DFT results

Crystal & Space group & System & Method & Remark & Result & expt. \\
\hline
CaGe2O5 & P-1, no. 2 & uniaxial [010] strain of +3% & rigid-ion Morse (force field) & - & volume 11.8 Å³ per atom & unstrained CaGe2O5 (P-1): volume = 11.35 Å³/atom (diffraction) \\
WO3 & P4/nmm & - & DFT (PBE) & doubtful & shortest distance from W to its first shell of neighbours 1.751 Å & - \\
Al4PSb3 & Pmm2 & +2% biaxial strain in the (001) plane, other dimensions held & DFT (PBEsol) & - & lowest optical phonon at the zone centre (negative if imaginary) 61.52 cm⁻¹ & - \\
Co3NiSiPb & P3m1 & -1% uniaxial strain along [0001] & DFT (PBE) & - & net magnetic moment 0.39 μB per atom & - \\
TaWS3Te & P3m1 & - & DFT-LDA & doubtful: it includes the strain energy of another functional's geometry & formation energy -0.88 eV per atom & - \\
cristobalite-type BPO4 & I-4 & - & HSE06@PBE & - & computed band gap 9.57 eV & - \\
Ti6CN5 & P2/m, no. 10 & (001) in-plane biaxial strain of +0.8% & DFT (PBEsol) & - & density of states within about 0.4 eV of the Fermi level 0.385 states/eV per atom; energy relative to the unstrained cell 2.176 meV/atom; mean in-plane stress, positive in tension 4.653 GPa & - \\
ordered ZnS0.625Se0.375 & P3m1, no. 156 & - & DFT (r2SCAN) & - & mean electron effective mass 0.17 electron masses & - \\
NbMoSi4 & Cmmm & on the lattice of CoMoSi4 & PET-OMat-S (machine-learned potential) & - & shear modulus (Hill average) 154.6 GPa; Young's modulus (Hill average) 386.5 GPa & - \\
tantalum niobium vanadium oxide (Ta2NbVO10) & Pm, no. 6 & at a pressure of 1.5 GPa & DFT (r2SCAN) & - & computed smallest direct gap 1.897 eV & - \\
TiTe (titanium(II) telluride) & Fm-3m, no. 225 & - & DFT (PBEsol) & not the ground state; doubtful & volume 21.6 Å³ per atom & TiTe (P63/mmc): volume = 20.34 Å³/atom (diffraction) \\
titanium tantalum niobium carbide (TiTaNbC3) & I4mm, no. 107 & uniaxial [110] strain of -0.5% & DFT (PBE) & - & volume 10.9 Å³ per atom & - \\
calcium cobalt nickel arsenide (CaCoNiAs2) & I-4m2, no. 119 & (110) in-plane biaxial strain of +2% & RPBE & - & computed band gap 0.00 eV & - \\
Ba2AlTaO6 & Fm-3m & - & DFT (r2SCAN) & - & elastic Debye temperature 527.7 K & - \\
NiBr2 (nickelous bromide) & R-3m, no. 166 & - & PBE+D3(BJ) & - & largest spin moment on one atom 1.367 μB & ordered moment = 2 μB (CdCl2 type, for Ni) \\
BaCa2PAs & P4mm & +1.6% biaxial strain in the (100) plane & DFT (PBE) & - & lattice constant c 7.346 Å; density 2.858 g/cm³; mean distance to the nearest neighbour 2.891 Å; shortest distance from P to its first shell of neighbours 2.761 Å; longest distance from P to its first shell of neighbours 3.071 Å; strain normal to the (100) plane -0.903 % & - \\
CrMoC2S2 & P2/m, no. 10 & - & DFT (PBEsol) & - & formation energy 0.46 eV per atom & - \\
VSe2 (vanadium(IV) selenide) & P-3m1, no. 164 & - & DFT (r2SCAN) & not the ground state & density of states within about 0.2 eV of the Fermi level 0.421 states/eV per atom; mean Fermi velocity 2.548 10⁵ m/s; spin polarisation near the Fermi level 47.94 %; largest spin moment on one atom 1.152 μB & - \\
intermetallic TiNbAl2 & P4/mmm, no. 123 & - & BLYP & - & formation energy -0.36 eV per atom & - \\
lithium magnesium cadmium oxide (LiMg2Cd3O8) & R3m, no. 160 & - & LAK & - & computed band gap 0.00 eV & - \\
ordered CrP0.5As0.5 & Pmn2_1, no. 31 & - & DFT (PBE) & - & longest distance from P to its first shell of neighbours 2.769 Å & - \\
molybdenum cobalt boride (MoCoB) & Pnma, no. 62 & - & DFT (PBE) & - & volume 10.2 Å³ per atom & volume = 10.26 Å³/atom (diffraction) \\
LiGaS2 & Pna21 & - & PET-OMAD-S+D3(BJ) (machine-learned potential) & - & formation energy -1.13 eV per atom & - \\
lanthanum rhodium germanide (LaRhGe3) & I4mm, no. 107 & (110) in-plane biaxial strain of +3% & MACE-MPA-0 (machine-learned potential) & - & volume 20.9 Å³ per atom & - \\